| compound | symmetry | case | method | remark | result | measured |
|---|---|---|---|---|---|---|
| zinc-blende GaAs | - | shear strain of +2.25% between the [110] and [001] directions | r²SCAN+D3(BJ) | - | energy relative to the unstrained structure 2.131 meV/atom; shear stress τ 1.365 GPa | - |
| Si | Ia$\bar{3}$, cubic | under biaxial strain of -1% in the (111) plane | PET-MAD-S 1.6 (machine-learned potential) | - | V/N 18.1 Å3/atom | unstrained Si (Ia-3): volume 18.26 Å³/atom (diffraction) |
| LiYAl$_4$ | P$\bar{3}$m1, trigonal | - | PBEsol | - | V/N 19.0 Å3/atom | - |
| GaAl$_2$N$_3$ | I$\bar{4}$m2, tetragonal | under biaxial strain of -1% in the (001) plane | PBEsol | doubtful | hole effective mass m$_h$* harmonically averaged over directions 0.584 m_e | - |
| Ni$_3$S | Cmcm, orthorhombic | - | HSE06 | - | lowest ω$_{opt}$(Γ) (< 0 if imaginary) 95.21 cm⁻¹ | - |
| NbW$_2$VC$_4$ | Cmm2, orthorhombic | - | PET-OMat-S (machine-learned potential) | without LO-TO splitting | highest optical phonon frequency at Γ 656 cm⁻¹ | - |
| Zr$_2$InN | R$\bar{3}$m, rhombohedral | lattice parameters set to Ti$_2$InN values | r²SCAN | - | electrical resistivity at 300 K 14.5 μΩ·cm | - |
| NbZrN | P4/nmm, tetragonal | - | PBEsol | - | ΔE$_f$ -0.92 eV atom⁻¹ | - |